Q: What does PBE+D3(BJ) give for trigonal Al2NP (P3m1, trigonal)?
A: The volume is 15 Å³/atom.

Task: estimate the MACE-MPA-0 (machine-learned potential) result for monoclinic Ni4Ti4GeSi3 (Pm, monoclinic).
Answer: volume 13 Å³/atom

Task: estimate the DFT-LDA result for cubic Ca3Al intermetallic (Fm-3m, cubic).
Answer: volume 30 Å³/atom

Task: estimate the DFT (PBEsol) result for cubic Ag6AsPO8 (P23, cubic).
Answer: volume 14 Å³/atom

Q: What does PET-OMat-S (machine-learned potential) give for hexagonal LiAu2 intermetallic (P6/mmm, hexagonal)?
A: The volume is 18 Å³/atom.

Q: What does DFT (PBEsol) give for SnGe4SeTe4 (R3m) (-0.75% uniaxial strain along [0001])?
A: The volume is 26 Å³/atom.

Q: What does PET-OMat-S (machine-learned potential) give for orthorhombic ordered Hf0.5Ti0.5Si (Pmm2, orthorhombic)?
A: The volume is 17 Å³/atom.

Task: estimate the MS2 result for cubic LiRuGa2 intermetallic (Fm-3m, cubic).
Answer: volume 13 Å³/atom
Experimentally, it has a volume of 14.03 Å³/atom (diffraction).